{"formula": "Ni1 Pd2 Ti1", "sg": "P4/mmm, No. 123", "xc": "DFT-PBEsol", "E_f [eV per atom]": -0.59}
{"formula": "Cu1 Mn2 Si1", "sg": "P4/mmm, No. 123", "xc": "DFT-PBEsol", "remark": "without LO-TO splitting", "highest optical phonon frequency at Γ [cm^-1]": 338}
{"formula": "B1 Mg3 N3", "sg": "P4/mmm, No. 123", "case": "-3% (001) biaxial strain", "xc": "PET-MAD-S 1.6 (machine-learned potential)", "volume per atom [A^3/atom]": 10.2, "measured": "unstrained B1 Mg3 N3 (P63/mmc): volume = 12.46 Å³/atom (diffraction)"}
{"formula": "Cl4 O1 W1", "sg": "I4, No. 79", "case": "+1% (001) biaxial strain", "xc": "HSEsol", "calculated energy gap [eV]": 2.86}
{"formula": "C1 N3 Ta3 W1", "sg": "Pm, No. 6", "xc": "PET-OMAD-S (machine-learned potential)", "arithmetic mean of the Voigt and Reuss shear moduli [GPa]": 210.3, "Hill-averaged Young's modulus [GPa]": 519.9, "ν_H": 0.236, "longitudinal wave speed c_L in a polycrystal [km s⁻¹]": 6.308, "polycrystalline transverse sound velocity [km s⁻¹]": 3.708, "θ_D from elastic constants [K]": 557.1}
{"formula": "Mn1 Rh1 Sn1 Ti1", "sg": "F-43m, No. 216", "case": "lattice parameters set to TiMnRhGe values", "xc": "optB88-vdW", "remark": "doubtful: the gap is so narrow that the bands may be crossed or inverted", "calculated energy gap [eV]": 0.09}
{"formula": "Ga2 N4 Si1 Sr1", "sg": "I-42m, No. 121", "xc": "TASK", "harmonic average of the effective mass of holes over crystal directions [m_0]": 1.509}
{"formula": "NaLiSrBr4", "sg": "Cm", "xc": "DFT-HSE06", "shortest center-to-vertex distance in the Na coordination polyhedron [Å]": 2.790, "maximum first-shell Na–neighbour separation r_max [Å]": 2.918}
{"formula": "ordered Sr0.5Ca0.5Ge", "sg": "Amm2, No. 38", "xc": "optB88-vdW", "DOS within ~0.4 eV of E_F [states/eV per atom]": 0.409, "ΔH_mix relative to SrGe (Cmcm) and CaGe (Cmcm) [meV/atom]": 13.53}
{"formula": "MgBeSbH", "sg": "P3m1", "xc": "TASK", "DOS within ~0.2 eV of E_F [states/eV per atom]": 0.055}
{"formula": "O2 Si1", "sg": "I-42d, No. 122", "xc": "DFT (LDA)", "volume per atom [A^3/atom]": 14.7, "measured": "O2 Si1 (P3221): volume = 12.56 Å³/atom (298 K, diffraction)"}
{"formula": "kesterite Ag2ZnSnS4", "xc": "SevenNet-0 (machine-learned potential)", "remark": "without LO-TO splitting", "highest optical phonon frequency at Γ [cm^-1]": 294}
{"formula": "Ag7Sn", "sg": "Fm-3m", "xc": "GAM", "volume per atom [A^3/atom]": 19.6}
{"formula": "Ge1 Pd1", "sg": "P4/nmm, No. 129", "xc": "r²SCAN+rVV10", "E_f [eV per atom]": -0.38}
{"formula": "Ge1 La1 Zn1", "sg": "P-6m2, No. 187", "xc": "HSEsol", "volume per atom [A^3/atom]": 22.6}
{"formula": "Ru2 Sc1 Zr1", "sg": "I4/mmm, No. 139", "xc": "r²SCAN+rVV10", "DOS within ~0.4 eV of E_F [states/eV per atom]": 0.457}